compound & space group & system & theory & remark & result & measured \\
\hline
MgZn2O3 & Imm2 & - & r2SCAN & - & volume per atom 12 A^3/atom & - \\
GaBP2 & P3m1 & +3% biaxial strain in the (0001) plane, other dimensions held & PET-OMAD-S+D3(BJ) (machine-learned potential) & - & frequency of the lowest Γ-point optical mode (negative values denote imaginary frequencies) 64.97 cm⁻¹ & - \\
HfSn2GeO8 & Cmm2 & - & PBEsol & without LO-TO splitting & maximum zone-center phonon frequency (no LO-TO splitting) 770 cm⁻¹ & - \\
KTaF6 (potassium hexafluorotantalate(V)) & Fm-3m & - & PBEsol & without LO-TO splitting & maximum zone-center phonon frequency (no LO-TO splitting) 683 cm⁻¹ & - \\
PtSnS & Pca21 & - & r2SCAN & - & ρ 9.822 g/cc; ⟨dNN⟩ 2.502 Å; lattice parameter a 6.166 Å; b-axis length 6.172 Å; c 6.145 Å; average bond length from Sn to its 4 closest atoms 2.605 Å & PtSnS (orthorhombic): density 10.06 g/cm³ (X-ray density) \\
Pb3C2Ge & Imm2 & - & r2SCAN & - & ΔEf 1.1 eV atom⁻¹ & - \\
LaAgOSe & P4/nmm & - & MACE-MPA-0 (machine-learned potential) & - & frequency of the lowest Γ-point optical mode (negative values denote imaginary frequencies) 39.91 cm⁻¹ & - \\
Ag5Sn & P-62m & - & PBEsol & - & density of states N(E) averaged over approximately EF ± 0.2 eV 0.307 states/eV per atom & - \\
ScAs3S6 & R3m & - & rVV10 & - & ΔEf -0.7 eV atom⁻¹ & - \\
InAl2P3 & P3m1 & +1% biaxial strain in the (0001) plane, other dimensions held & GFN1-xTB (tight binding) & - & E_strain 2.276 meV/atom; average in-plane stress (σxx + σyy)/2 (tensile > 0) 1.545 GPa & - \\
CuZn2Ga & P63/mmc & on the lattice of RhZn2Ga & HSE06 & - & density of states N(E) averaged over approximately EF ± 0.2 eV 0.289 states/eV per atom & - \\
BiSb3O2Se4 & Cm & - & PBEsol & - & hole effective mass (harmonic mean over directions) 0.450 m0; highest zone-center phonon frequency of the computed cell 449.2 cm⁻¹ & - \\
LiScAuAl & F-43m & - & MACE-MPA-0 (machine-learned potential) & - & ΔEf -0.6 eV atom⁻¹ & - \\
LiSb3O4Cl2 & Amm2 & +1% biaxial strain in the (100) plane & r2SCAN & - & E_strain 1.428 meV/atom; average in-plane stress (σxx + σyy)/2 (tensile > 0) 1.344 GPa & - \\
NaInZrF6 & P312 & on the lattice of NaInTiF6 & GW (G0W0@HSE06) & - & calculated lowest direct bandgap 7.342 eV & - \\
RbBe2F5 & C2 & +6.75% shear strain between [001] and [010] & HISS & - & calculated electronic band gap 10.5 eV & - \\
CaRuO4 & I41/a & -1% biaxial strain in the (001) plane & vdW-DF-cx & - & net spin moment 0.0 μB/atom & - \\
Li2CoSnO4 & P2/m & - & PBEsol & - & volume per atom 10 A^3/atom & - \\
Pb2MnTeO6 & Fm-3m & - & PBEsol & not the ground state & net spin moment 0.5 μB/atom & - \\
magnesite (MgCO3) & R-3c & at 15 GPa & PBEsol & - & modulus of rigidity (Hill average) 87.61 GPa; VRH Young's modulus 226.4 GPa; C11 365.1 GPa; C12 130.1 GPa; C13 119.3 GPa & MgCO3 (R-3c) at ambient pressure: shear modulus 69.9 GPa (Brillouin scattering), C11 262 GPa (Brillouin scattering); MgCO3 (magnesite, R-3c) at ambient pressure: Young's modulus 169.7 GPa, C12 75.6 GPa (298 K), C13 58.8 GPa \\
4H-germanium & - & - & r2SCAN & - & frequency of the lowest Γ-point optical mode (negative values denote imaginary frequencies) 51.85 cm⁻¹ & - \\
Y2HfO5 & C2/c & - & r²SCAN+D3(BJ)-ATM & - & average ε∞ 3.926; n_avg (long-wavelength limit, mean over directions) 1.982 & - \\
Na2TeO4 & I-42m & - & PET-OMat-S (machine-learned potential) & - & volume per atom 20 A^3/atom & Na2TeO4 (Pbcn): volume 13.22 Å³/atom (diffraction) \\
CdCuVO4 & Cm & - & LDA & doubtful: it includes the strain energy of another functional's geometry & ΔEf -1.6 eV atom⁻¹ & - \\